First-principles data

| Crystal | Symmetry | System | Functional | V/N [Å^3/atom] | measured |
|---|---|---|---|---|---|
| C5H8NO3PS | P2_1/c | - | rVV10 | 10 | volume = 10.47 Å³/atom (180 K, diffraction) |
| Pb2ZnO2Cl2 | C2/m | - | rev-vdW-DF2 | 20 | - |
| SnSi2O6 | C222 | under biaxial strain of +1.2% in the (001) plane | CHGNet 0.3.0 (machine-learned potential) | 17 | - |
| In6ZnBa | P4/mmm | - | r2SCAN | 28 | - |
| Ag2GeSSe2 | Cmc2_1 | under biaxial strain of -1.2% in the (001) plane | PBEsol | 23 | - |
| SrCl2 | P6_3/mmc | - | vdW-DF3-opt2 | 24 | SrCl2 (Fm-3m): volume = 28.23 Å³/atom (diffraction) |
| Ni2PtMo6 | P-3m1 | - | EAM (force field) | 16 | - |
| In5As4Sb | R-3m | - | PBEsol | 24 | - |
| Ga4Al2N3AsP2 | R3 | - | PBEsol | 16 | - |
| PbCaSr | Pnma | - | PBEsol | 35 | volume = 35.84 Å³/atom (diffraction) |
| SbS | P6_3/mmc | - | LDA | 21 | - |
| VCo2Si | Fm-3m | - | HSE12s | 11 | - |